First-principles data

## Sr3Rh7Zn2 in R-3m
r²SCAN results
remark: metallic, and in good metals electrons carry most of the heat
B/G: 2.63
longitudinal wave velocity: 4.69 km/s
transverse elastic wave velocity vt: 2.35 km/s
vm: 2.64 km/s
Debye temperature (ΘD): 300 K
theoretical minimum κL: 0.76 W/mK

## MoGeAs in C2/m
r²SCAN results
remark: metallic, and in good metals electrons carry most of the heat
B/G: 1.48
longitudinal wave velocity: 5.99 km/s
transverse elastic wave velocity vt: 3.57 km/s
vm: 3.95 km/s
Debye temperature (ΘD): 459 K
theoretical minimum κL: 1.1 W/mK

## Y3Cu2Al4 in C2/m
r²SCAN results
remark: metallic, and in good metals electrons carry most of the heat
B/G: 1.43
longitudinal wave velocity: 5.82 km/s
transverse elastic wave velocity vt: 3.50 km/s
vm: 3.88 km/s
Debye temperature (ΘD): 423 K
theoretical minimum κL: 0.96 W/mK

## Pt3Ag2 in R-3m
r²SCAN results
remark: metallic, and in good metals electrons carry most of the heat
B/G: 3.31
longitudinal wave velocity: 4.05 km/s
transverse elastic wave velocity vt: 1.88 km/s
vm: 2.12 km/s
Debye temperature (ΘD): 251 K
theoretical minimum κL: 0.69 W/mK

## Mg2RhIn3 in Pmma
r²SCAN results
remark: metallic, and in good metals electrons carry most of the heat
B/G: 2.91
longitudinal wave velocity: 3.68 km/s
transverse elastic wave velocity vt: 1.78 km/s
vm: 2.01 km/s
Debye temperature (ΘD): 216 K
theoretical minimum κL: 0.53 W/mK

## HfRh2Al5 in I4/mmm
r²SCAN results
remark: metallic, and in good metals electrons carry most of the heat
B/G: 1.57
longitudinal wave velocity: 5.99 km/s
transverse elastic wave velocity vt: 3.52 km/s
vm: 3.90 km/s
Debye temperature (ΘD): 468 K
theoretical minimum κL: 1.2 W/mK

## SrTiTeO6 in P312
r²SCAN results
B/G: 2.18
longitudinal wave velocity: 5.91 km/s
transverse elastic wave velocity vt: 3.15 km/s
vm: 3.52 km/s
Debye temperature (ΘD): 436 K
theoretical minimum κL: 1.2 W/mK

## CaMgAu in Pnma
r²SCAN results
remark: metallic, and in good metals electrons carry most of the heat
B/G: 2.40
longitudinal wave velocity: 3.70 km/s
transverse elastic wave velocity vt: 1.91 km/s
vm: 2.14 km/s
Debye temperature (ΘD): 223 K
theoretical minimum κL: 0.51 W/mK

## InGaIrO6 in P-31c
r²SCAN results
B/G: 2.31
longitudinal wave velocity: 6.00 km/s
transverse elastic wave velocity vt: 3.14 km/s
vm: 3.52 km/s
Debye temperature (ΘD): 466 K
theoretical minimum κL: 1.4 W/mK

## PdAu3Sn6 in P3m1
r²SCAN results
remark: metallic, and in good metals electrons carry most of the heat
B/G: 4.72
longitudinal wave velocity: 3.27 km/s
transverse elastic wave velocity vt: 1.33 km/s
vm: 1.51 km/s
Debye temperature (ΘD): 156 K
theoretical minimum κL: 0.40 W/mK

## Sr6PdAu in R-3
r²SCAN results
remark: metallic, and in good metals electrons carry most of the heat
B/G: 1.81
longitudinal wave velocity: 2.85 km/s
transverse elastic wave velocity vt: 1.61 km/s
vm: 1.79 km/s
Debye temperature (ΘD): 150 K
theoretical minimum κL: 0.27 W/mK

## pyrite-type PtAs2
r²SCAN results
B/G: 1.54
longitudinal wave velocity: 5.20 km/s
transverse elastic wave velocity vt: 3.07 km/s
vm: 3.40 km/s
Debye temperature (ΘD): 385 K
theoretical minimum κL: 0.91 W/mK
measured: Debye temperature 325 K (approximate)

## CsSr2Cr2F11 in I4/mmm
r2SCAN+U results
B/G: 2.96
longitudinal wave velocity: 4.15 km/s
transverse elastic wave velocity vt: 2.00 km/s
vm: 2.25 km/s
Debye temperature (ΘD): 267 K
theoretical minimum κL: 0.72 W/mK

## Zn4P6N12Se in I-43m
r²SCAN results
B/G: 1.93
longitudinal wave velocity: 8.22 km/s
transverse elastic wave velocity vt: 4.55 km/s
vm: 5.07 km/s
Debye temperature (ΘD): 658 K
theoretical minimum κL: 1.8 W/mK

## C8H12BrNO3 in P1
r2SCAN+rVV10 results
B/G: 1.85
longitudinal wave velocity: 3.36 km/s
transverse elastic wave velocity vt: 1.89 km/s
vm: 2.10 km/s
Debye temperature (ΘD): 297 K
theoretical minimum κL: 0.90 W/mK

## TiVMoRh in F-43m
r²SCAN results
remark: metallic, and in good metals electrons carry most of the heat
B/G: 2.25
longitudinal wave velocity: 6.44 km/s
transverse elastic wave velocity vt: 3.41 km/s
vm: 3.81 km/s
Debye temperature (ΘD): 466 K
theoretical minimum κL: 1.2 W/mK

## FeNi6Zn in P4/mmm
r²SCAN results
remark: metallic, and in good metals electrons carry most of the heat
B/G: 2.13
longitudinal wave velocity: 6.02 km/s
transverse elastic wave velocity vt: 3.23 km/s
vm: 3.61 km/s
Debye temperature (ΘD): 484 K
theoretical minimum κL: 1.4 W/mK

## Y2ScGa9 in P4/mmm
r²SCAN results
remark: metallic, and in good metals electrons carry most of the heat
B/G: 1.86
longitudinal wave velocity: 4.49 km/s
transverse elastic wave velocity vt: 2.52 km/s
vm: 2.80 km/s
Debye temperature (ΘD): 316 K
theoretical minimum κL: 0.76 W/mK

## Y4Fe2Ga5 in P2/m
r²SCAN results
remark: metallic, and in good metals electrons carry most of the heat
B/G: 2.23
longitudinal wave velocity: 4.45 km/s
transverse elastic wave velocity vt: 2.36 km/s
vm: 2.63 km/s
Debye temperature (ΘD): 283 K
theoretical minimum κL: 0.67 W/mK

## BaCo2Si2O7 in C2/c
r2SCAN+U results
B/G: 1.75
longitudinal wave velocity: 5.12 km/s
transverse elastic wave velocity vt: 2.91 km/s
vm: 3.24 km/s
Debye temperature (ΘD): 407 K
theoretical minimum κL: 1.1 W/mK

## Zr2TiSe6 in C2/m
r2SCAN+rVV10 results
B/G: 1.46
longitudinal wave velocity: 3.56 km/s
transverse elastic wave velocity vt: 2.13 km/s
vm: 2.36 km/s
Debye temperature (ΘD): 242 K
theoretical minimum κL: 0.52 W/mK

## ScIrAl in Pnma
r²SCAN results
remark: metallic, and in good metals electrons carry most of the heat
B/G: 3.52
longitudinal wave velocity: 4.74 km/s
transverse elastic wave velocity vt: 2.15 km/s
vm: 2.42 km/s
Debye temperature (ΘD): 280 K
theoretical minimum κL: 0.76 W/mK

## LiTb5Sn3 in P63/mcm
r²SCAN results
remark: metallic, and in good metals electrons carry most of the heat
B/G: 1.78
longitudinal wave velocity: 3.68 km/s
transverse elastic wave velocity vt: 2.09 km/s
vm: 2.32 km/s
Debye temperature (ΘD): 231 K
theoretical minimum κL: 0.49 W/mK

## Nb3Cu in P4/nmm
r²SCAN results
remark: metallic, and in good metals electrons carry most of the heat
B/G: 4.37
longitudinal wave velocity: 5.13 km/s
transverse elastic wave velocity vt: 2.15 km/s
vm: 2.43 km/s
Debye temperature (ΘD): 284 K
theoretical minimum κL: 0.81 W/mK

## Ca2Sc2Si2O in I4/mmm
r²SCAN results
remark: metallic, and in good metals electrons carry most of the heat
B/G: 1.36
longitudinal wave velocity: 7.26 km/s
transverse elastic wave velocity vt: 4.42 km/s
vm: 4.89 km/s
Debye temperature (ΘD): 532 K
theoretical minimum κL: 1.2 W/mK

## Ca4Rh3 in C2/c
r²SCAN results
remark: metallic, and in good metals electrons carry most of the heat
B/G: 2.15
longitudinal wave velocity: 4.05 km/s
transverse elastic wave velocity vt: 2.17 km/s
vm: 2.42 km/s
Debye temperature (ΘD): 249 K
theoretical minimum κL: 0.55 W/mK

## MoO(PO4) in Pnma
r2SCAN+U results
B/G: 1.53
longitudinal wave velocity: 5.53 km/s
transverse elastic wave velocity vt: 3.27 km/s
vm: 3.62 km/s
Debye temperature (ΘD): 461 K
theoretical minimum κL: 1.2 W/mK

## Al2WO6 in P42/mnm
r²SCAN results
B/G: 1.67
longitudinal wave velocity: 8.23 km/s
transverse elastic wave velocity vt: 4.75 km/s
vm: 5.27 km/s
Debye temperature (ΘD): 738 K
theoretical minimum κL: 2.2 W/mK

## YFeB14 in Imma
r²SCAN results
remark: metallic, and in good metals electrons carry most of the heat
B/G: 1.11
longitudinal wave velocity: 11.1 km/s
transverse elastic wave velocity vt: 7.08 km/s
vm: 7.78 km/s
Debye temperature (ΘD): 1159 K
theoretical minimum κL: 3.5 W/mK

## Ba2Mg3In4Al in P-4m2
r²SCAN results
remark: metallic, and in good metals electrons carry most of the heat
B/G: 1.67
longitudinal wave velocity: 3.76 km/s
transverse elastic wave velocity vt: 2.17 km/s
vm: 2.41 km/s
Debye temperature (ΘD): 234 K
theoretical minimum κL: 0.48 W/mK

## ScPtGaAl in C2/m
r²SCAN results
remark: metallic, and in good metals electrons carry most of the heat
B/G: 2.05
longitudinal wave velocity: 5.06 km/s
transverse elastic wave velocity vt: 2.75 km/s
vm: 3.07 km/s
Debye temperature (ΘD): 355 K
theoretical minimum κL: 0.89 W/mK

## paraelectric BaAl2O4
r²SCAN results
B/G: 2.35
longitudinal wave velocity: 6.02 km/s
transverse elastic wave velocity vt: 3.13 km/s
vm: 3.51 km/s
Debye temperature (ΘD): 424 K
theoretical minimum κL: 1.1 W/mK
measured: BaAl2O4 (P63): Debye temperature 428 K (polycrystal, calorimetric, relaxation calorimetry)